Computed values

Compound & Symmetry & Functional & Result & measured \\
\hline
trigonal Ba$_6$RhPtAu & P$\bar{3}$1c & DFT-r2SCAN & occupation n_5d per Au atom 9.9; occupied Au 5d band centre relative to E$_F$ -4.55 eV & - \\
tetragonal PtPb$_2$ & I4/mcm & DFT-r2SCAN & reflectivity at 450 nm 59 %; reflectivity at 550 nm 63 %; reflectivity at 633 nm 66 %; reflectivity at 650 nm 67 % & - \\
cubic Hf$_3$Co$_6$Al$_2$ & Im$\bar{3}$m & DFT-r2SCAN & magnetization M 0.4 μB/atom & - \\
orthorhombic Ta$_3$FeRu$_2$ & Cmmm & DFT-r2SCAN & occupation n_5d per Ta atom 3.9; occupied Ta 5d band centre relative to E$_F$ -3.31 eV; occupation n_3d per Fe atom 6.8; occupied Fe 3d band centre relative to E$_F$ -2.42 eV; occupation n_4d per Ru atom 7.3; occupied Ru 4d band centre relative to E$_F$ -3.68 eV & - \\
orthorhombic Y$_2$Co$_5$B$_4$ & Fmmm & DFT-r2SCAN & volume-normalized absorption cross section of a small nanosphere in water (400–700 nm) 18 μm²/μm³; volume-normalized absorption cross section of a small nanosphere in water (700–1350 nm) 4.6 μm²/μm³ & - \\
SrRh4Bi12 & Im-3 & r2SCAN+rVV10 & bulk modulus B$_0$ 81 GPa & - \\
tetragonal ScRhSn$_4$ & I4/mcm & DFT-r2SCAN & interband contribution to ε$_2$ at 0.5 eV 92; interband contribution to ε$_2$ at 0.75 eV 70; interband contribution to ε$_2$ at 1 eV 38; interband contribution to ε$_2$ at 1.25 eV 27; interband contribution to ε$_2$ at 1.5 eV 21; interband contribution to ε$_2$ at 2 eV 24 & - \\
triclinic Sn(IO$_3$)$_4$ & P$\bar{1}$ & DFT-HSE06 & theoretical E$_{gap}$ 4.2 eV & band gap 3.96 eV \\
orthorhombic La$_4$PSe$_3$ & Cmmm & r2SCAN+rVV10 & principal component of the electric field gradient at the phosphorus site -0.31 ×10²¹ V/m²; electric field gradient asymmetry η at the phosphorus nucleus 0.48 & - \\
tetragonal Mg$_2$Au$_2$Al & P4/mbm & DFT-r2SCAN & volume-normalized absorption cross section of a small nanosphere in water (400–700 nm) 11 μm²/μm³; volume-normalized absorption cross section of a small nanosphere in water (700–1350 nm) 1.3 μm²/μm³ & - \\
ScNi2Pt & P4/mmm & DFT-r2SCAN & density of electronic states at ε$_F$ 0.59 per eV per atom & - \\
orthorhombic CaCuGa$_4$ & Cmcm & DFT-r2SCAN & interband contribution to ε$_2$ at 0.5 eV 103; interband contribution to ε$_2$ at 0.75 eV 77; interband contribution to ε$_2$ at 1 eV 54; interband contribution to ε$_2$ at 1.25 eV 45; interband contribution to ε$_2$ at 1.5 eV 46; interband contribution to ε$_2$ at 2 eV 30 & - \\
FeGa & R-3m & DFT-r2SCAN & ρλ along the worst axis 22.1 ×10⁻¹⁶ Ω m²; spin polarization of the current 73 % & - \\
rhombohedral Ca$_2$Ni$_2$Zn$_{15}$ & R$\bar{3}$m & DFT-r2SCAN & mean net atomic charge of Ca from Bader analysis 1.37 e; mean net atomic charge of Ni from Bader analysis -0.28 e; mean net atomic charge of Zn from Bader analysis -0.14 e & - \\
C4H12FeN10S4 & P-1 & r2SCAN+rVV10 & m$_h$* (26° from a*) 3.8 m_0; effective hole mass 10° away from the [110] direction 11 m_0; hole effective mass at 7° from the c axis 25 m_0 & - \\
CaAuZn4 & Cmcm & DFT-r2SCAN & unscreened Drude plasma energy 5.65 eV; unscreened plasma energy (minimum over polarisation directions) 5.40 eV; lowest plasmon excitation energy 11.02 eV; localized surface plasmon resonance quality factor −ε$_1$/ε$_2$ at 633 nm 1.6; solar absorptance α$_s$ (opaque) 19 %; visible light transmission (VLT) through a 10 nm film 27 % & - \\